Calculated properties

| Formula | Space group | Case | observed | Theory | Result |
|---|---|---|---|---|---|
| TiNi2Zn intermetallic | P4/mmm | - | - | BEEF-vdW | D(E) averaged from about 0.2 eV below to about 0.2 eV above E_F 0.847 states/eV per atom; mean magnitude of the group velocity on the Fermi surface 3.048 10⁵ m/s |
| MoIrAu intermetallic | P2_1/m | - | - | r²SCAN+rVV10 | D(E) averaged from about 0.2 eV below to about 0.2 eV above E_F 0.589 states/eV per atom |
| beryllium lead tin arsenide (BePbSn2As4) | I-4 | - | - | r2SCAN | D(E) averaged from about 0.2 eV below to about 0.2 eV above E_F 0.455 states/eV per atom |
| scandium rhodium zinc germanide (Sc2Rh4ZnGe) | R-3m | - | - | MS-B86bl | D(E) averaged from about 0.2 eV below to about 0.2 eV above E_F 0.132 states/eV per atom |
| lanthanum iron carbide (LaFe2C2) | I4/mmm | - | - | r2SCAN | D(E) averaged from about 0.2 eV below to about 0.2 eV above E_F 0.648 states/eV per atom; polycrystalline shear modulus in the Voigt-Reuss-Hill approximation 84.00 GPa; VRH Young's modulus 215.2 GPa; single-crystal elastic constant C11 299.6 GPa; single-crystal elastic constant C12 88.37 GPa; single-crystal elastic constant C13 116.4 GPa |
| TiNi3 | Pmmn | - | - | r²SCAN+rVV10 | D(E) averaged from about 0.2 eV below to about 0.2 eV above E_F 0.461 states/eV per atom |
| titanium selenide (TiSe2) | R-3m | 4 GPa | - | r²SCAN+D3(BJ) | D(E) averaged from about 0.2 eV below to about 0.2 eV above E_F 0.259 states/eV per atom; mean magnitude of the group velocity on the Fermi surface 4.016 10⁵ m/s |
| PtPdNi2SiGe3 | Pm | -0.8% uniaxial strain along [001] | - | rSCAN | D(E) averaged from about 0.2 eV below to about 0.2 eV above E_F 0.307 states/eV per atom |
| Pt2CoNiGe2 | P-4m2 | on the lattice of Pt2NiPdGe2 | - | vdW-DF-C09 | D(E) averaged from about 0.2 eV below to about 0.2 eV above E_F 0.503 states/eV per atom |
| Pd5AuBi4 intermetallic | Immm | 6 GPa | - | r2SCAN | D(E) averaged from about 0.2 eV below to about 0.2 eV above E_F 0.414 states/eV per atom |
| Ta4Nb5 intermetallic | I4/mmm | - | - | WC | D(E) averaged from about 0.2 eV below to about 0.2 eV above E_F 1.415 states/eV per atom |
| TmMn2Ge2 | I4/mmm | - | ordered moment 6.63 μB (polycrystal, for Tm, 2 K, neutron powder diffraction) | r2SCAN | D(E) averaged from about 0.2 eV below to about 0.2 eV above E_F 0.814 states/eV per atom; degree of spin polarisation around E_F -63.67 %; largest local magnetic moment (spin contribution) 3.832 μ_B |